Simulation summary

Formula	Symmetry	System	Functional	V/N [A^3/atom]	measured
Hf3N2	P-3m1	spin-unpolarized	DFT (r2SCAN)	13.8	-
Zn2PbSiAs4	I-4	-	DFT (r2SCAN)	23.9	-
Ho4GeSi3	Pmm2	-	DFT (r2SCAN)	21.4	-
Mn2CoSn3	Cmmm	-	DFT (r2SCAN)	19.3	-
Zn2SiTe4	Pnma	-	DFT (r2SCAN)	30.9	-
InNbS2	P-6m2	-	r²SCAN+rVV10	20.4	-
NbV2C	P6_3/mmc	-	DFT (r2SCAN)	12.8	-
In5Bi3	I4/mcm	-	DFT (PBEsol)	27.9	-
Nb4AlC2	P6_3/mmc	-	DFT (PBEsol)	14.1	-
Rh3Bi2S2	C2/m	-	DFT (r2SCAN)	20.1	-
YGaN2	Pna21	-	hybrid DFT (HSE06)	14.3	-
CaCu4In	F-43m	-	DFT (r2SCAN)	15.5	-
LaZrPd6	P4/mmm	-	DFT (r2SCAN)	17.2	-
NdPd2Ag3	Imm2	-	DFT (r2SCAN)	18.9	-
Pd7Te	Fm-3m	-	DFT (PBEsol)	15.3	-
fluorite CdF2	Fm-3m	-	rev-vdW-DF2	13.3	volume 13.03 Å³/atom (diffraction)
Ta2CrB2	P4/mbm	-	DFT (r2SCAN)	11.3	-
BaZn3Al2	Cmcm	-	r²SCAN+rVV10	20.2	-
HgCrTeO6	C2/c	-	DFT (r2SCAN)	13.0	-
Ca4PtO6	R-3c	-	DFT (r2SCAN)	12.8	volume 12.87 Å³/atom (296 K, diffraction)
scheelite-type bismuth(III) arsenate	-	-	hybrid DFT (HSE06)	12.6	volume 12.58 Å³/atom (diffraction)
Sr4CaO5	R-3m	-	PBE0	16.4	-
Bi3Se2S	P-3m1	-	r²SCAN+rVV10	29.3	-
hcp ruthenium metal	-	-	DFT (r2SCAN)	13.5	volume 13.57 Å³/atom (diffraction)